DFT results

According to r2SCAN, tetragonal Ge4KNi9 (I4/mcm) has a shear modulus of elasticity of 51 GPa and an elastic modulus (E) of 138 GPa.
According to r²SCAN+rVV10, the cubic Al4CRbScSe6(111) surface (F-43m) has a surface energy of 0.98 J m⁻².
At the r2SCAN level, a dilute Cu dopant in monoclinic C4Hf2NbTi (P2/m) shows a solution energy of Cu relative to its pure element of 2.59 eV, a dissolution energy of copper at saturation of 2.59 eV, a V(cell with one Cu solute) − V(pristine cell) of 8.7 Å^3 and a heat of solution at saturation minus that from the element of 0.00 eV.
According to HSE06, orthorhombic F6O2RuV (Amm2) has a theoretical electronic band gap of 2.59 eV.
At the r²SCAN+rVV10 level, Tl2BaO2 (R-3m) shows an atomic volume of 22.2 A^3/atom.
According to r2SCAN, triclinic B5Ga18GdN24 (P1) has a ρ of 5.74 g/cm³, an energy relative to competing phases of 204 meV atom⁻¹ and a cohesive energy of 4.84 eV atom⁻¹.
At the r2SCAN level, rhombohedral BrC2Sc2Ta (R-3m) shows a theoretical electronic band gap of 0.00 eV.
At the r2SCAN level, TlBa2InO5 (Ima2) shows a magnetic moment per atom of 0.00 μ_B/atom.
At the r²SCAN+rVV10 level, the trigonal AsRa2(01-13) surface (P-3m1) shows a work function φ of 2.25 eV.
At the r²SCAN+rVV10 level, tetragonal As3Lu3MgTe (P4/nmm) shows a ρ of 7.95 g/cm³, an energy relative to competing phases of 32 meV atom⁻¹, a cohesive energy of 4.91 eV atom⁻¹ and a DOS at the Fermi level of 0.07 per eV per atom.
At the HSE06's gap, shifted by Allen-Heine-Cardona theory (r²SCAN) and a learned potential's expansion (of a structure that only it relaxed) level, tetragonal AcO4Ta (I4_1/a) shows a band gap at 300 K using r2SCAN phonons of 5.63 eV.
According to r2SCAN, the hexagonal KN16Nb4Si8(0001) surface (P-6m2) has an ionization potential (IP) of 1.49 eV.
At the r²SCAN+U level, triclinic Cu16Gd7HfO32 (P1) shows a ρ of 7.56 g/cm³ and an energy relative to competing phases of 12 meV atom⁻¹.
According to r²SCAN+rVV10, WMo3Te8 (P63/mmc) has a heat of formation of -0.25 eV atom⁻¹.
At the r²SCAN+U level, MgVO2 (R-3m) shows an atomic volume of 9.7 A^3/atom.
According to RPBE, orthorhombic LiSiSm (Pnma) has a RPBE-calculated hydrogen adsorption energy ΔE_H* of -1.00 eV, a ΔE_CO* (RPBE) of -1.10 eV and a RPBE-calculated ΔE_ads(H) − ΔE_ads(CO) of 0.10 eV.
According to r²SCAN+rVV10, the tetragonal barium carbodiimide(112) surface has a semi-local DFT ionization potential (IP) of 4.10 eV and a semi-local DFT electron affinity (EA) of 1.09 eV.
According to PBEsol, orthorhombic Nb6O (Fddd) has a heat of formation of -0.57 eV atom⁻¹.
According to r2SCAN, monoclinic Ba8O64ReSe8V15 (Pm) has an atomic volume of 14.2 A^3/atom.
According to r2SCAN, cubic As16Ga15Sb (I-43m) has a ρ of 5.24 g/cm³, a cohesive energy of 3.21 eV atom⁻¹ and a DOS at the Fermi level of 0.019 per eV per atom.
According to r2SCAN, rhombohedral BiCaHfLaO6 (R3) has an incompressibility of 116 GPa.
At the r²SCANh level, triclinic Ag3CuIn2O24S6 (P-1) shows a theoretical electronic band gap of 0.56 eV.
At the r2SCAN level, monoclinic MgNa2Se4Si (C2) shows a heat of formation of -1.11 eV atom⁻¹.
At the r2SCAN level, hexagonal Mg2Ni3Pt (P6_3/mmc) (remark: the magnetic order is undecided) shows a magnetic moment per atom of 0.00 μ_B/atom.
According to r²SCAN+rVV10, cubic Cd28Li3Se32V (P-43m) has an atomic volume of 27.7 A^3/atom.
According to the study of adsorption in HSE06 (starting from r²SCAN+rVV10's structures), the (110) surface of HgAl2S4 (I-42m) (slab: large) has a CO adsorption energy (HSE06) of -0.07 eV.
At the r2SCAN level, Pd7Te (Fm-3m) shows a theoretical electronic band gap of 0.00 eV.
According to an estimate of Eu²⁺'s light (r²SCAN+U ΔSCF and a learned potential's force constants), monoclinic MgO6Si2Sr (C2/c) has a predicted Stokes shift ΔS for Eu²⁺ of 0.34 eV and a predicted full width at half maximum of Eu²⁺ emission at 300 K of 243 meV.
At the r2SCAN level, monoclinic GaSc2Te (P2_1/m) shows a heat of formation of -1.01 eV atom⁻¹.
According to r2SCAN, trigonal LiScTe2 (P-3m1) has a ρ of 4.90 g/cm³, an energy relative to competing phases of -45 meV atom⁻¹ and a cohesive energy of 3.93 eV atom⁻¹.
According to HSE06, trigonal Al2Cr4O9 (P321) has a theoretical electronic band gap of 4.71 eV.
At the r2SCAN level, β-NaFeO2-type lithium gallium diselenide shows a magnetic moment per atom of 0.00 μ_B/atom.